- hexagonal NaTaSe2 in P63/mmc, hexagonal, temperature: 300: r²SCAN+rVV10 lattice thermal conductivity in its best direction at 300 K by the Boltzmann equation in r2SCAN 11.37 W/(m K), mean lattice thermal conductivity with one isotope of each element at 300 K by the Boltzmann equation in r2SCAN 9.14 W/(m K), share of the heat-carrying phonons' scattering that is by four-phonon collisions at 300 K by the Boltzmann equation in r2SCAN 6.2 %, free path beyond which half of the heat is carried at 300 K by the Boltzmann equation in r2SCAN 34.3 nm, lattice thermal conductivity along a at 300 K by the Boltzmann equation in r2SCAN 11.37 W/(m K), lattice thermal conductivity along b at 300 K by the Boltzmann equation in r2SCAN 11.37 W/(m K)
- hexagonal VSi2N4 in P63/mmc, hexagonal, temperature: 300: r²SCAN+rVV10 (remark: without scattering by spins) lattice thermal conductivity in its best direction at 300 K by the Boltzmann equation in r2SCAN 189.36 W/(m K), mean lattice thermal conductivity with one isotope of each element at 300 K by the Boltzmann equation in r2SCAN 134.75 W/(m K), lattice thermal conductivity along a at 300 K by the Boltzmann equation in r2SCAN 189.36 W/(m K), lattice thermal conductivity along b at 300 K by the Boltzmann equation in r2SCAN 189.36 W/(m K), lattice thermal conductivity along c at 300 K by the Boltzmann equation in r2SCAN 9.60 W/(m K)
- tetragonal Cd2AuGaTe4 in I-42m, tetragonal, temperature: 300: r²SCAN+rVV10 lattice thermal conductivity in its best direction at 300 K by the Boltzmann equation in r2SCAN 0.61 W/(m K), mean lattice thermal conductivity with one isotope of each element at 300 K by the Boltzmann equation in r2SCAN 0.60 W/(m K), share of the heat-carrying phonons' scattering that is by four-phonon collisions at 300 K by the Boltzmann equation in r2SCAN 37.3 %, free path beyond which half of the heat is carried at 300 K by the Boltzmann equation in r2SCAN 8.4 nm, lattice thermal conductivity along a at 300 K by the Boltzmann equation in r2SCAN 0.61 W/(m K), lattice thermal conductivity along b at 300 K by the Boltzmann equation in r2SCAN 0.61 W/(m K)
- cubic Ba6ZrO8 in Fm-3m, cubic: r2SCAN lattice thermal conductivity in its best direction at 300 K by the Boltzmann equation in r2SCAN 1.80 W/(m K)
- rhombohedral RuBe3AlB in R3m, rhombohedral, temperature: 300, grain: 20: r²SCAN+rVV10 lattice thermal conductivity in its best direction at 300 K by the Boltzmann equation in r2SCAN 32.72 W/(m K), mean lattice thermal conductivity with one isotope of each element at 300 K by the Boltzmann equation in r2SCAN 32.39 W/(m K), share of the heat-carrying phonons' scattering that is by four-phonon collisions at 300 K by the Boltzmann equation in r2SCAN 2.2 %, free path beyond which half of the heat is carried at 300 K by the Boltzmann equation in r2SCAN 71.1 nm, lattice thermal conductivity along a at 300 K by the Boltzmann equation in r2SCAN 28.14 W/(m K), lattice thermal conductivity along b at 300 K by the Boltzmann equation in r2SCAN 28.14 W/(m K)
- triclinic Pb7Bi4Te11Se2 in P-1, triclinic, temperature: 300: r²SCAN+rVV10 lattice thermal conductivity in its best direction at 300 K by the Boltzmann equation in r2SCAN 0.73 W/(m K), mean lattice thermal conductivity with one isotope of each element at 300 K by the Boltzmann equation in r2SCAN 0.65 W/(m K), share of the heat-carrying phonons' scattering that is by four-phonon collisions at 300 K by the Boltzmann equation in r2SCAN 8.3 %, free path beyond which half of the heat is carried at 300 K by the Boltzmann equation in r2SCAN 23.7 nm, lattice thermal conductivity along a at 300 K by the Boltzmann equation in r2SCAN 0.68 W/(m K), lattice thermal conductivity along b at 300 K by the Boltzmann equation in r2SCAN 0.64 W/(m K)
- rhombohedral Lu3Al(TeO6)(BO3)2 in R3, rhombohedral, temperature: 300: r2SCAN lattice thermal conductivity in its best direction at 300 K by the Boltzmann equation in r2SCAN 7.65 W/(m K), mean lattice thermal conductivity with one isotope of each element at 300 K by the Boltzmann equation in r2SCAN 7.36 W/(m K), share of the heat-carrying phonons' scattering that is by four-phonon collisions at 300 K by the Boltzmann equation in r2SCAN 3.7 %, free path beyond which half of the heat is carried at 300 K by the Boltzmann equation in r2SCAN 61.6 nm, lattice thermal conductivity along a at 300 K by the Boltzmann equation in r2SCAN 7.65 W/(m K), lattice thermal conductivity along b at 300 K by the Boltzmann equation in r2SCAN 7.65 W/(m K)
- cubic La2Pt2O7 in Fd-3m, cubic, temperature: 300: r2SCAN lattice thermal conductivity in its best direction at 300 K by the Boltzmann equation in r2SCAN 12.39 W/(m K), mean lattice thermal conductivity with one isotope of each element at 300 K by the Boltzmann equation in r2SCAN 12.43 W/(m K), share of the heat-carrying phonons' scattering that is by four-phonon collisions at 300 K by the Boltzmann equation in r2SCAN 5.0 %, free path beyond which half of the heat is carried at 300 K by the Boltzmann equation in r2SCAN 138.3 nm, lattice thermal conductivity along a at 300 K by the Boltzmann equation in r2SCAN 12.39 W/(m K), lattice thermal conductivity along b at 300 K by the Boltzmann equation in r2SCAN 12.39 W/(m K)
- CaMg2P2 in P63/mmc: r2SCAN lattice thermal conductivity in its best direction at 300 K by the Boltzmann equation in r2SCAN 6.38 W/(m K)
- 15R-ZnS in R3m, temperature: 300: r²SCAN+rVV10 lattice thermal conductivity in its best direction at 300 K by the Boltzmann equation in r2SCAN 31.54 W/(m K), mean lattice thermal conductivity with one isotope of each element at 300 K by the Boltzmann equation in r2SCAN 34.61 W/(m K), share of the heat-carrying phonons' scattering that is by four-phonon collisions at 300 K by the Boltzmann equation in r2SCAN 21.8 %, free path beyond which half of the heat is carried at 300 K by the Boltzmann equation in r2SCAN 294.0 nm, lattice thermal conductivity along a at 300 K by the Boltzmann equation in r2SCAN 31.54 W/(m K), lattice thermal conductivity along b at 300 K by the Boltzmann equation in r2SCAN 31.54 W/(m K); vs experiment: ZnS (wurtzite, P63mc): thermal conductivity 27 W/(m K) (in the basal plane)
- triclinic ordered Ge1.5Si0.5Te3 in P1, triclinic: r²SCAN+rVV10 lattice thermal conductivity in its best direction at 300 K by the Boltzmann equation in r2SCAN 0.85 W/(m K)
- tetragonal aluminium niobate (AlNbO4) in I41md, tetragonal, temperature: 300: r2SCAN lattice thermal conductivity in its best direction at 300 K by the Boltzmann equation in r2SCAN 6.93 W/(m K), mean lattice thermal conductivity with one isotope of each element at 300 K by the Boltzmann equation in r2SCAN 6.38 W/(m K), share of the heat-carrying phonons' scattering that is by four-phonon collisions at 300 K by the Boltzmann equation in r2SCAN 12.7 %, free path beyond which half of the heat is carried at 300 K by the Boltzmann equation in r2SCAN 10.8 nm, lattice thermal conductivity along a at 300 K by the Boltzmann equation in r2SCAN 6.93 W/(m K), lattice thermal conductivity along b at 300 K by the Boltzmann equation in r2SCAN 6.93 W/(m K); vs experiment: AlNbO4 (C2/m): thermal conductivity 2 W/(m K) (polycrystal, 90.6% dense, 298 K, laser flash with DSC heat capacity)
- tetragonal GaSnSbO6 in P42nm, tetragonal, temperature: 300: r2SCAN lattice thermal conductivity in its best direction at 300 K by the Boltzmann equation in r2SCAN 27.98 W/(m K), mean lattice thermal conductivity with one isotope of each element at 300 K by the Boltzmann equation in r2SCAN 25.22 W/(m K), share of the heat-carrying phonons' scattering that is by four-phonon collisions at 300 K by the Boltzmann equation in r2SCAN 3.1 %, free path beyond which half of the heat is carried at 300 K by the Boltzmann equation in r2SCAN 72.1 nm, lattice thermal conductivity along a at 300 K by the Boltzmann equation in r2SCAN 22.86 W/(m K), lattice thermal conductivity along b at 300 K by the Boltzmann equation in r2SCAN 22.86 W/(m K)
- orthorhombic ordered Rb2Mg1.5Hg1.5Te4 in I222, orthorhombic, temperature: 300: r²SCAN+rVV10 lattice thermal conductivity in its best direction at 300 K by the Boltzmann equation in r2SCAN 0.34 W/(m K), mean lattice thermal conductivity with one isotope of each element at 300 K by the Boltzmann equation in r2SCAN 0.29 W/(m K), share of the heat-carrying phonons' scattering that is by four-phonon collisions at 300 K by the Boltzmann equation in r2SCAN 16.7 %, free path beyond which half of the heat is carried at 300 K by the Boltzmann equation in r2SCAN 14.8 nm, lattice thermal conductivity along a at 300 K by the Boltzmann equation in r2SCAN 0.28 W/(m K), lattice thermal conductivity along b at 300 K by the Boltzmann equation in r2SCAN 0.34 W/(m K)
- tetragonal magnesium bismuthide (Mg3Bi2) in I-42d, tetragonal, temperature: 300: r2SCAN lattice thermal conductivity in its best direction at 300 K by the Boltzmann equation in r2SCAN 2.19 W/(m K), mean lattice thermal conductivity with one isotope of each element at 300 K by the Boltzmann equation in r2SCAN 2.07 W/(m K), share of the heat-carrying phonons' scattering that is by four-phonon collisions at 300 K by the Boltzmann equation in r2SCAN 13.8 %, free path beyond which half of the heat is carried at 300 K by the Boltzmann equation in r2SCAN 55.2 nm, lattice thermal conductivity along a at 300 K by the Boltzmann equation in r2SCAN 2.19 W/(m K), lattice thermal conductivity along b at 300 K by the Boltzmann equation in r2SCAN 2.19 W/(m K); vs experiment: Mg3Bi2 (P-3m1): thermal conductivity 2.36 W/(m K) (in the basal plane, 300 K, less the electrons' part, PPMS thermal transport)
- monoclinic Ag3AuIn2Ga2Te8 in P2, monoclinic: r²SCAN+rVV10 lattice thermal conductivity in its best direction at 300 K by the Boltzmann equation in r2SCAN 0.50 W/(m K)
- rhombohedral ordered RbNaSnSbBr0.5Cl0.5 in R3m, rhombohedral, temperature: 300: r²SCAN+rVV10 lattice thermal conductivity in its best direction at 300 K by the Boltzmann equation in r2SCAN 1.05 W/(m K), mean lattice thermal conductivity with one isotope of each element at 300 K by the Boltzmann equation in r2SCAN 0.90 W/(m K), share of the heat-carrying phonons' scattering that is by four-phonon collisions at 300 K by the Boltzmann equation in r2SCAN 13.2 %, free path beyond which half of the heat is carried at 300 K by the Boltzmann equation in r2SCAN 9.0 nm, lattice thermal conductivity along a at 300 K by the Boltzmann equation in r2SCAN 1.05 W/(m K), lattice thermal conductivity along b at 300 K by the Boltzmann equation in r2SCAN 1.05 W/(m K)
- orthorhombic Y4O4S3 in Amm2, orthorhombic, temperature: 300: r2SCAN lattice thermal conductivity in its best direction at 300 K by the Boltzmann equation in r2SCAN 9.58 W/(m K), mean lattice thermal conductivity with one isotope of each element at 300 K by the Boltzmann equation in r2SCAN 7.05 W/(m K), share of the heat-carrying phonons' scattering that is by four-phonon collisions at 300 K by the Boltzmann equation in r2SCAN 5.0 %, free path beyond which half of the heat is carried at 300 K by the Boltzmann equation in r2SCAN 21.6 nm, lattice thermal conductivity along a at 300 K by the Boltzmann equation in r2SCAN 7.67 W/(m K), lattice thermal conductivity along b at 300 K by the Boltzmann equation in r2SCAN 9.58 W/(m K)
- chalcopyrite CdSnP2 in I-42d: r²SCAN+rVV10 lattice thermal conductivity in its best direction at 300 K by the Boltzmann equation in r2SCAN 16.92 W/(m K)
- π-thulium borate, temperature: 300: r2SCAN lattice thermal conductivity in its best direction at 300 K by the Boltzmann equation in r2SCAN 6.36 W/(m K), mean lattice thermal conductivity with one isotope of each element at 300 K by the Boltzmann equation in r2SCAN 5.28 W/(m K), share of the heat-carrying phonons' scattering that is by four-phonon collisions at 300 K by the Boltzmann equation in r2SCAN 5.7 %, free path beyond which half of the heat is carried at 300 K by the Boltzmann equation in r2SCAN 89.2 nm, lattice thermal conductivity along a at 300 K by the Boltzmann equation in r2SCAN 4.80 W/(m K), lattice thermal conductivity along b at 300 K by the Boltzmann equation in r2SCAN 4.63 W/(m K)
- orthorhombic zinc chromate (ZnCrO4) in Cmcm, orthorhombic, temperature: 300: r2SCAN lattice thermal conductivity in its best direction at 300 K by the Boltzmann equation in r2SCAN 6.23 W/(m K), mean lattice thermal conductivity with one isotope of each element at 300 K by the Boltzmann equation in r2SCAN 4.71 W/(m K), share of the heat-carrying phonons' scattering that is by four-phonon collisions at 300 K by the Boltzmann equation in r2SCAN 7.9 %, free path beyond which half of the heat is carried at 300 K by the Boltzmann equation in r2SCAN 18.8 nm, lattice thermal conductivity along a at 300 K by the Boltzmann equation in r2SCAN 6.23 W/(m K), lattice thermal conductivity along b at 300 K by the Boltzmann equation in r2SCAN 4.03 W/(m K)
- tetragonal ZnGa2GeP4 in I-42m, tetragonal, temperature: 300: r²SCAN+rVV10 lattice thermal conductivity in its best direction at 300 K by the Boltzmann equation in r2SCAN 59.73 W/(m K), mean lattice thermal conductivity with one isotope of each element at 300 K by the Boltzmann equation in r2SCAN 65.22 W/(m K), share of the heat-carrying phonons' scattering that is by four-phonon collisions at 300 K by the Boltzmann equation in r2SCAN 10.4 %, free path beyond which half of the heat is carried at 300 K by the Boltzmann equation in r2SCAN 635.1 nm, lattice thermal conductivity along a at 300 K by the Boltzmann equation in r2SCAN 59.31 W/(m K), lattice thermal conductivity along b at 300 K by the Boltzmann equation in r2SCAN 59.31 W/(m K)
- orthorhombic Rb5AlO4 in Pnma, orthorhombic, temperature: 300: r2SCAN lattice thermal conductivity in its best direction at 300 K by the Boltzmann equation in r2SCAN 0.82 W/(m K), mean lattice thermal conductivity with one isotope of each element at 300 K by the Boltzmann equation in r2SCAN 0.77 W/(m K), share of the heat-carrying phonons' scattering that is by four-phonon collisions at 300 K by the Boltzmann equation in r2SCAN 12.1 %, free path beyond which half of the heat is carried at 300 K by the Boltzmann equation in r2SCAN 11.7 nm, lattice thermal conductivity along a at 300 K by the Boltzmann equation in r2SCAN 0.82 W/(m K), lattice thermal conductivity along b at 300 K by the Boltzmann equation in r2SCAN 0.82 W/(m K)
- tetragonal lead tellurite (PbTeO3) in P41, tetragonal, temperature: 300: r2SCAN lattice thermal conductivity in its best direction at 300 K by the Boltzmann equation in r2SCAN 0.76 W/(m K), mean lattice thermal conductivity with one isotope of each element at 300 K by the Boltzmann equation in r2SCAN 0.74 W/(m K), share of the heat-carrying phonons' scattering that is by four-phonon collisions at 300 K by the Boltzmann equation in r2SCAN 20.1 %, free path beyond which half of the heat is carried at 300 K by the Boltzmann equation in r2SCAN 7.2 nm, lattice thermal conductivity along a at 300 K by the Boltzmann equation in r2SCAN 0.76 W/(m K), lattice thermal conductivity along b at 300 K by the Boltzmann equation in r2SCAN 0.76 W/(m K)